Computed values

crystal & symmetry & system & observed & functional & remark & result \\
\hline
LaO$_5$RuSi & #2 & - & - & DFT (r2SCAN) & - & mean atomic volume 12.2 Å³ per atom \\
Co$_9$Ni$_3$ScSn$_9$Zr$_8$ & #157 & - & - & DFT (r2SCAN) & - & ΔE$_f$ -0.50 eV/atom \\
(20$\bar{2}$1) CP$_2$V$_4$ surface & #189 & - & - & DFT (r2SCAN) & - & surface energy 2.13 J m-2 \\
orthorhombic zinc silicon nitride & - & - & - & DFT (r2SCAN) & - & mean atomic volume 10.3 Å³ per atom \\
Ga$_2$N$_4$NiZr & #8 & - & - & DFT (r2SCAN) & - & mean atomic volume 11.6 Å³ per atom \\
GeN$_2$Yb & #122 & - & - & r2SCAN+rVV10 & - & mean atomic volume 13.0 Å³ per atom \\
(112) Co$_2$CrSi$_2$V surface & #11 & - & - & DFT (PBEsol) & - & surface energy 2.65 J m-2 \\
chalcopyrite magnesium silicon arsenide & - & - & - & DFT (r2SCAN) & - & magnetic moment 0.00 μB per atom \\
BNi$_3$W$_2$ & #194 & - & - & DFT (r2SCAN) & - & elastic shear modulus 123 GPa; E-modulus 324 GPa \\
W6B & Cmcm & - & - & DFT (r2SCAN) & - & ΔE$_f$ -0.10 eV/atom \\
K4CdAsP & I4mm & (112) surface & - & DFT (r2SCAN) & - & surface energy 0.29 J m-2 \\
MgGa2SiO6 & Aem2 & - & - & DFT (r2SCAN) & - & ΔE$_f$ -2.54 eV/atom \\
Ni4Pd3Cu & P4/mmm & - & - & DFT (r2SCAN) & the magnetic order is undecided & magnetic moment 0.47 μB per atom \\
Mn$_3$O$_4$Sr & #215 & - & - & r2SCAN+U & - & density ρ 4.40 g cm⁻³; E$_{compound}$ − E$_{competing}$ phases 111 meV per atom \\
Al$_2$MoRuSe$_6$ & #2 & NM calculation & - & r2SCAN+rVV10 & - & ΔE$_f$ -0.57 eV/atom \\
BiCoMn$_2$O$_6$ & #14 & - & - & r2SCAN+U+rVV10 & - & ΔE$_f$ -1.64 eV/atom \\
CdZn4O5 & P3m1 & - & - & DFT (r2SCAN) & - & density ρ 6.23 g cm⁻³; E$_{compound}$ − E$_{competing}$ phases 21 meV per atom; cohesive energy (E$_{coh}$) 3.66 eV/atom; electronic density of states at the Fermi level N(E$_F$) 0.04 per eV per atom \\
Mg$_2$O$_6$OsTl & #5 & - & - & PBE0 & - & magnetic moment 0.00 μB per atom \\
nickel(II) oxide & #194 & - & NiO (Fm-3m): volume 9.08 Å³/atom (diffraction) & r2SCAN+rVV10 & - & mean atomic volume 9.0 Å³ per atom \\
La$_2$NiS$_6$Zn & #2 & - & - & r2SCAN+rVV10 & - & density ρ 4.82 g cm⁻³; E$_{compound}$ − E$_{competing}$ phases 84 meV per atom; cohesive energy (E$_{coh}$) 4.88 eV/atom \\
Ga$_3$InS$_6$ & #162 & - & - & r2SCAN+rVV10 & - & density ρ 3.97 g cm⁻³; E$_{compound}$ − E$_{competing}$ phases 27 meV per atom; cohesive energy (E$_{coh}$) 3.80 eV/atom \\
K$_3$SnTe$_3$ & #12 & - & - & DFT (r2SCAN) & - & theoretical min. direct gap 1.60 eV \\
(201) ε-cobalt monosilicide surface & - & NM calculation & CoSi (P213): work function 4.87 eV (polycrystal) & DFT (r2SCAN) & - & E$_{vac}$ − E$_F$ 4.88 eV \\
GaHfN$_2$ & #164 & - & - & DFT (r2SCAN) & - & mean atomic volume 14.0 Å³ per atom \\
CoMn$_2$S$_3$ & #59 & - & - & r2SCAN+rVV10 & - & density ρ 4.14 g cm⁻³; E$_{compound}$ − E$_{competing}$ phases 158 meV per atom; cohesive energy (E$_{coh}$) 4.27 eV/atom; electronic density of states at the Fermi level N(E$_F$) 0.33 per eV per atom \\
O$_4$SSi & #1 & - & - & r2SCAN+rVV10 & - & theoretical band gap 1.26 eV \\
(01$\bar{1}$2) Cr$_2$Ga surface & #164 & - & - & r2SCAN+rVV10 & - & surface energy 1.98 J m-2 \\
Ag$_2$As$_4$Fe$_3$Hf & #6 & - & - & r2SCAN+rVV10 & - & mean atomic volume 16.7 Å³ per atom \\
Nb2Mn3Si & P63/mmc & (21-30) surface & - & DFT (r2SCAN) & - & E$_{vac}$ − E$_F$ 3.91 eV \\
V6InGa & P4/mmm & (113) surface & - & DFT (r2SCAN) & - & surface energy 2.25 J m-2 \\
PdS$_3$Si & #12 & start: r²SCAN & - & G0W0@r2SCAN & - & lowest direct E$_g$^QP (G0W0 from r2SCAN) 2.59 eV; difference between the direct and fundamental band gaps (G0W0 from r2SCAN) 0.29 eV \\
Mn2RuP3 & Pnma & - & - & DFT (r2SCAN) & - & density ρ 6.49 g cm⁻³; E$_{compound}$ − E$_{competing}$ phases 26 meV per atom; cohesive energy (E$_{coh}$) 4.41 eV/atom; electronic density of states at the Fermi level N(E$_F$) 0.25 per eV per atom \\